First-principles data

Ga2CS (P3m1), +3% biaxial strain in the (0001) plane / PBE (remark: doubtful) / calculated band-gap energy 0.86 eV
Ga2TeSe (R3m) / PBEsol+D3+SOC / calculated band-gap energy 0.22 eV; vs experiment: GaTe0.5Se0.5 (alloy, monoclinic, C2/m): band gap = 1.8 eV (nanostructure, photoluminescence)
Ba2OBr2 (Ibam), on the lattice of Ba2OI2 / PBE / calculated band-gap energy 3.35 eV
ordered PbS₀.₅Se₀.₅, nanosheet, +4% uniaxial strain along the shortest lattice vector, other dimensions fixed / HSEsol / calculated band-gap energy 1.60 eV